First-principles data

YRe₂Os₂B₄ in P4̄ was studied in PBE, where its volume equals 12.8 Å³/atom.
CaMn3V4O12 in Im-3 was studied in r2SCAN, where its volume equals 10.0 Å³/atom.
Within r2SCAN, CsVF₃ in P6₃/mmc is found to have a volume of 18.1 Å³/atom.
Within r2SCAN, NiPd in P4/nmm is found to have a volume of 12.8 Å³/atom.
Within r2SCAN, NbRu₃B in Pm3̄m is found to have a volume of 13.3 Å³/atom.
Within r2SCAN, TiVMn in P4mm is found to have a volume of 14.7 Å³/atom.
Within PBE, K₂LiMnP₂ in P4̄m2 is found to have a volume of 22.9 Å³/atom.
LuHfS₂ in P6₃/mmc was studied in PBE, where its volume equals 18.5 Å³/atom.
LuPd₂Al in Fm3̄m was studied in PBE, where its volume equals 17.6 Å³/atom.
Within r2SCAN, BaLaMn2O6 in P4/mmm is found to have a volume of 11.8 Å³/atom.
FeAl₂B₂ in Fmmm was studied in r2SCAN, where its volume equals 10.7 Å³/atom.
Within r2SCAN, VSb2 in I4/mcm (no spin) is found to have a volume of 20.1 Å³/atom. As measured, VSb2 (I4/mcm) has a volume of 20.18 Å³/atom (293 K, diffraction).
KTiSb in P4/nmm was studied in r²SCAN+rVV10, where its volume equals 29.3 Å³/atom.
BaSc₂OF₆ in Amm2 was studied in r2SCAN, where its volume equals 14.0 Å³/atom.
HgSc₂Se₄ in P2/m was studied in r²SCAN+rVV10, where its volume equals 25.7 Å³/atom.
RbFeTi2O6 in Immm was studied in r2SCAN, where its volume equals 13.9 Å³/atom.
Within r²SCAN+U+rVV10, Cs₂VCl₅ in P4/mmm is found to have a volume of 32.3 Å³/atom.
SrEuH₄ in P2₁/m was studied in r²SCAN+rVV10, where its volume equals 13.9 Å³/atom.
P₂O₂F₄ in P2₁/m was studied in PBE+D3, where its volume equals 16.6 Å³/atom.
La₃TeS₂Br₃ in P2₁/m was studied in r²SCAN+D4, where its volume equals 32.0 Å³/atom.
hexagonal tungsten carbide in P6̄m2 was studied in r2SCAN, where its volume equals 10.4 Å³/atom. In experiments on WC (P-6m2), the volume is 10.32 Å³/atom (diffraction).
HfNiH in Cmcm was studied in r2SCAN, where its volume equals 11.0 Å³/atom.
Within r²SCAN+U, NaMn₂O₄ in Imma is found to have a volume of 11.2 Å³/atom.
Within r2SCAN, Cs4P2O7 in Cm is found to have a volume of 23.3 Å³/atom.